First-principles data

crystal	symmetry	case	method	result	observed
GaSe	#194	on the lattice of GaS	r2SCAN+D3(BJ)	calculated bandgap 1.4 eV	unstrained GaSe (P63/mmc): band gap 2.0 eV
ZnSnF6	P312	-	QSGW	calculated min. direct gap 10.22 eV	-
AlIn2GaTe2SeS	Cm	-	r2SCAN+D3(BJ)	formation energy per atom -0.6 eV atom⁻¹	-
ScSbO4	P2/c	-	r²SCAN	static ε<sub>r</sub> 14	-